{"compound": "monoclinic AlB5Ga2N8", "space_group": "Pm", "system": "neutral B monovacancy (VB) (site 2 of 5), 32-atom cell, from the pure elements", "method": "DFT (PBEsol)", "formation enthalpy [eV]": 6.55}
{"compound": "tetragonal Co4Ni4Pt", "space_group": "I4/mmm", "method": "DFT (PBEsol)", "shear sound speed (polycrystalline) [km s⁻¹]": 3.201, "elastic Debye temperature θD [K]": 478.7}
{"compound": "Ba2CuZnO4", "space_group": "P4/mmm", "system": "neutral O vacancy (5-fold site), 32-atom cell", "method": "vdW-DF2", "density of states N(E) averaged over approximately EF ± 0.4 eV [states/eV per atom]": 0.149}
{"compound": "tetragonal CuGaNSr", "space_group": "P4/nmm", "system": "neutral Sr monovacancy (VSr), 32-atom cell", "method": "OFR2", "density of states N(E) averaged over approximately EF ± 0.4 eV [states/eV per atom]": 0.245}
{"compound": "orthorhombic K2P3", "space_group": "Fddd", "system": "neutral K monovacancy (VK) (8-fold site), 40-atom cell", "method": "r2SCAN+D3(BJ)", "total magnetic moment per cell [μB]": 1, "highest spin moment of any atom [μB]": 0.064}
{"compound": "monoclinic ordered Hf0.6Zr0.4N", "space_group": "Cm", "system": "neutral Zr monovacancy (VZr) (site 1 of 2), 30-atom cell", "method": "TM", "density of states N(E) averaged over approximately EF ± 0.4 eV [states/eV per atom]": 0.315}
{"compound": "monoclinic Ni7Zr2", "space_group": "C2/m", "method": "HSE06 hybrid DFT", "remark": "doubtful: it includes the strain energy of another functional's geometry", "heat of formation [eV per atom]": -0.33, "expt.": "formation enthalpy = -365.4 kJ/mol (298 K, direct synthesis calorimetry)"}
{"compound": "orthorhombic Al3Co3Li3Nb2Ta", "space_group": "Imm2", "method": "r2SCAN+rVV10", "remark": "doubtful", "average electron effective mass [m₀]": 0.33}
{"compound": "rhombohedral Hg2Se3TeZn2", "space_group": "R3m", "method": "DFT-LDA", "theoretical E_LUMO − E_HOMO [eV]": 0.000}
{"compound": "tetragonal In5Pt", "space_group": "I4/mcm", "system": "neutral In monovacancy (VIn) (9-fold site), 24-atom cell, Pt-rich", "method": "DFT (PBEsol)", "remark": "doubtful", "formation enthalpy [eV]": 0.40}
{"compound": "CrNi3S4", "space_group": "P-43m", "system": "P substituting for S, 1 in 16", "method": "DFT (PBEsol)", "density of states N(E) averaged over approximately EF ± 0.4 eV [states/eV per atom]": 0.741, "total magnetic moment per cell [μB]": 0.000, "highest spin moment of any atom [μB]": 0.000}
{"compound": "rhombohedral Au3Ni3Te8", "space_group": "R-3m", "system": "In replacing Au (InAu) (6-fold site), 1 in 6", "method": "r2SCAN+SOC", "remark": "doubtful: it includes the strain energy of another functional's geometry", "substitutional energy [eV]": -0.53}
{"compound": "monoclinic HgC4N2H4Br2", "space_group": "C2/m", "method": "evGW0@r2SCAN", "theoretical maximum bandgap in the neighbourhood of the Fermi energy [eV]": 4.704, "theoretical E_LUMO − E_HOMO [eV]": 4.704}
{"compound": "Mg2Ag2Ga2Se5I", "space_group": "Cm", "system": "middle pair", "method": "DFT-LDA", "remark": "doubtful: it includes the strain energy of another functional's geometry", "binding energy Eb of the defect pair (negative for attraction) [eV]": -0.137}
{"compound": "CaRhN", "space_group": "P4/mmm", "system": "(110) surface, 10.1 Å film", "method": "DFT (PBEsol)", "surface formation energy [J/m2]": 0.83}
{"compound": "Ni6CuAl5", "space_group": "Immm", "system": "Fe substituting for Ni (next to 6 Al, 2 Cu and 6 Ni), 16.7% Fe", "method": "HSE06 hybrid DFT", "remark": "doubtful: it relaxed to a cell whose proportions differ from the given one's by over 8%", "density of states N(E) averaged over approximately EF ± 0.4 eV [states/eV per atom]": 0.259, "spin polarization near the Fermi level [%]": 2.68, "total magnetic moment per cell [μB]": 3.485, "highest spin moment of any atom [μB]": 2.678}